TlInPd2F6 (Fm-3m) was studied in DFT-PBEsol, where its enthalpy of formation equals -1.3 eV/atom.
Within DFT-r2SCAN, Ta5V (P4/mmm) (-3% uniaxial strain along [110]) is found to have a lowest zone-centre optic mode frequency (negative when imaginary) of 51.81 cm^-1.
K2NiF4-type Ba2SnO4 (+3% shear strain between [001] and [100]) was studied in WC, where its calculated bandgap equals 2.8 eV.
RuPt2 (P-3m1) was studied in r2SCAN-L, where its DOS within ~0.2 eV of EF equals 1.357 states/eV per atom and its avg. Fermi velocity vF equals 3.861 10⁵ m/s.
monoclinic HfMo2O8 (C2/c) was studied in DD-r2SCANH+SOC, where its calculated direct band gap equals 5.416 eV.
rhombohedral Ni3C (+2.4% biaxial strain in the (0001) plane) was studied in DFT (LDA), where its atomic volume equals 9 Å^3/atom.
Within TPSS, Sr2Ca2Mg2AsP3 (Cm) is found to have a calculated bandgap of 1.2 eV.
Within M06-HF, KMg4As3 (P4/mmm) is found to have a calculated direct band gap of 5.542 eV.
Ca2Sn4Se5S (Cmmm) was studied in DFT-HSE06, where its enthalpy of formation equals -1.0 eV/atom.
Within SCAN, Mg2CdSnTe4 (P2/m) is found to have an atomic volume of 28 Å^3/atom.
GaO (Imm2) was studied in B3LYP, where its calculated bandgap equals 3.1 eV.
Within r2SCAN+D3(BJ), Hf2ZrSSe5 (Cm) (+2% biaxial strain in the (001) plane, other dimensions held) is found to have a lowest zone-centre optic mode frequency (negative when imaginary) of 55.50 cm^-1.
AuMnSb (P4/nmm) was studied in DFT-r2SCAN (remark: not the ground state), where its DOS within ~0.2 eV of EF equals 0.452 states/eV per atom, its spin polarization near EF equals -8.65 % and its maximum spin magnetic moment on a single atom equals 4.370 μ_B. Experimentally, AuMnSb (F-43m) has an ordered moment of 4.2 μB (for Mn).
Within DFT-HSE06, CsAgLi2Sn2S4 (Cm) (on the lattice of CsKLi2Sn2S4) is found to have a calculated bandgap of 2.0 eV.
Within r2SCAN+D3(BJ), Hf2SnPtSe8 (P2/m) (-2.4% uniaxial strain along [100]) is found to have a lowest zone-centre optic mode frequency (negative when imaginary) of -61.93 cm^-1.
PtPdS4 (P21/c) was studied in TM (remark: doubtful: it includes the strain energy of another functional's geometry), where its enthalpy of formation equals -0.3 eV/atom.